Crystal & Space group & System & Functional & Average volume per atom [Å^3/atom] & experimental value \\
\hline
PtRhCuAl3 & I4/mmm & - & r2SCAN & 13.5 & - \\
Sc$_3$C$_2$ (scandium carbide) & P-3m1, No. 164 & - & PET-OMat-S (machine-learned potential) & 16.3 & - \\
anti-ReO3 Cu$_3$N & - & - & HSE06 & 13.9 & volume = 13.87 Å³/atom (diffraction) \\
ordered In$_{0.4}$Al$_{0.6}$As & I-4m2, No. 119 & under 4 GPa pressure & PBEsol & 23.5 & - \\
L21 AlPd$_2$Hf & - & - & LAK & 16.9 & - \\
MgSrNBr & R-3m, No. 166 & - & PET-MAD-S 1.6+D3(BJ) (machine-learned potential) & 19.3 & - \\
intermetallic Pd$_2$In$_3$ & P-3m1, No. 164 & - & SCAN & 19.7 & - \\
intermetallic VMnGa & I4mm, No. 107 & +1.5% [001] uniaxial strain & LAK & 13.2 & - \\
AgNCO & Cmcm, No. 63 & - & r2SCAN+D3(BJ) & 14.7 & - \\
LaZnHfAs3 & P21/m & - & r2SCAN+D3(BJ)-ATM & 22.7 & - \\
SrTaO$_3$ (strontium tantalum oxide) & Imma, No. 74 & - & HSE06 & 13.0 & - \\
γ′-AlNi$_3$ & - & (110) in-plane biaxial strain of +2.4% & SOGGA & 11.2 & - \\
ordered Al$_{0.5}$In$_{0.25}$Ga$_{0.25}$ & P4/mmm, No. 123 & - & r2SCAN+rVV10 & 18.7 & - \\
SrZn2AlSi & C2 & - & AM05 & 19.1 & - \\
Zr3TiIn2C2 & P3m1 & - & PBEsol & 17.1 & - \\
WTiS$_2$Te$_2$ & P-6m2, No. 187 & -2% [11-20] uniaxial strain & rVV10 & 22.7 & - \\
SnAg$_2$BeTeSe$_3$ & P1, No. 1 & - & HSE06 & 26.0 & - \\
intermetallic Ag$_3$Sn & I4/mmm, No. 139 & - & optB88-vdW & 20.1 & Ag3Sn (Pmmn): volume = 18.49 Å³/atom (diffraction) \\
intermetallic AuSn & P6/mmm, No. 191 & - & r2SCAN+SOC & 24.1 & AuSn (P63/mmc): volume = 22.35 Å³/atom (diffraction) \\
GaSb & R-3m & -2% uniaxial strain along [0001] & PBEsol & 28.4 & - \\
Ag$_2$SnF$_6$ (silver tin fluoride) & P-31m, No. 162 & - & PBEsol & 15.3 & - \\
AlGa3PAsSb2 & Pm & - & SevenNet-0 (machine-learned potential) & 25.8 & - \\
In$_3$CuCl$_4$ (indium copper chloride) & I-42m, No. 121 & - & PET-OMat-S (machine-learned potential) & 36.5 & - \\
Pt$_2$Mo$_2$Se$_7$Te & P3m1, No. 156 & - & LDA & 20.6 & - \\
BaTa2O6 & C2/m & - & SevenNet-l3i5 (machine-learned potential) & 16.2 & - \\
intermetallic HfAu$_5$Al$_4$ & P4/mmm, No. 123 & - & vdW-DF2 & 19.0 & - \\
intermetallic V$_2$MoMn & F-43m, No. 216 & - & MACE-MPA-0 (machine-learned potential) & 13.3 & - \\
intermetallic Y$_3$Au$_2$In & P4/mmm, No. 123 & - & r2SCAN & 24.3 & - \\
intermetallic ScTa$_2$Ga$_4$ & I4/mmm, No. 139 & - & MS2 & 17.0 & - \\
L21 InCu$_2$Sc & - & (001) in-plane biaxial strain of +2% & r2SCAN & 16.4 & unstrained InCu2Sc (Fm-3m): volume = 16.09 Å³/atom (diffraction) \\
chalcopyrite ZnSiN$_2$ & - & (001) in-plane biaxial strain of -1.2% & PET-OMAD-S (machine-learned potential) & 10.1 & - \\
LaLuO3 & Pnma & - & HSEsol & 14.3 & - \\